Computed values

1. LaHfPt2Ge2 (P-3m1): r2SCAN atomic volume 20.0 Å³/atom
2. trigonal Si3Ge2Sn (No. 156): r2SCAN atomic volume 23.2 Å³/atom
3. trigonal NaLi2AcP2 (No. 164): LDA atomic volume 19.2 Å³/atom
4. chalcopyrite CuGaTe2 (I-42d): PBEsol+U atomic volume 26.8 Å³/atom
5. orthorhombic Sc2HfTe4 (No. 65), biaxially strained by +2% in the (001) plane: rev-vdW-DF2 atomic volume 28.6 Å³/atom
6. hexagonal ZrO (No. 189): OFR2 atomic volume 12.7 Å³/atom; vs experiment: ZrO (Fm-3m): volume 12.33 Å³/atom (diffraction)
7. orthorhombic ordered Hf0.2Zr0.8 (No. 71), biaxially strained by +2% in the (010) plane: HSE06 atomic volume 23.7 Å³/atom
8. hexagonal LiIO3, biaxially strained by +0.8% in the (0001) plane: SCAN+rVV10 atomic volume 12.8 Å³/atom; vs experiment: unstrained LiIO3 (P63): volume 13.44 Å³/atom (diffraction)
9. zinc-blende ZnS (F-43m): r2SCAN atomic volume 19.6 Å³/atom; vs experiment: volume 19.84 Å³/atom (diffraction)
10. tetragonal Fe4Ir (No. 87), +3% strain applied along the [110] axis: r2SCAN atomic volume 12.6 Å³/atom
11. orthorhombic Ti3Sn (No. 63): r2SCAN atomic volume 17.8 Å³/atom
12. TiO2-II (Pbcn): PBEsol atomic volume 10.1 Å³/atom; vs experiment: TiO2 (P42/mnm): volume 10.40 Å³/atom (diffraction)
13. WZ GaAs: GFN1-xTB (tight binding) atomic volume 24.1 Å³/atom; vs experiment: GaAs (F-43m): volume 22.59 Å³/atom (diffraction)
14. orthorhombic InAl2Bi3 (No. 44): r2SCAN atomic volume 34.2 Å³/atom
15. beta-BeO, at p = 5 GPa: r2SCAN atomic volume 7.0 Å³/atom; vs experiment: BeO (P42/mnm) at ambient pressure: volume 6.97 Å³/atom (diffraction)
16. monoclinic SrSn2As2 (No. 12): mBEEF atomic volume 27.9 Å³/atom; vs experiment: SrSn2As2 (R3m): volume 27.27 Å³/atom (diffraction)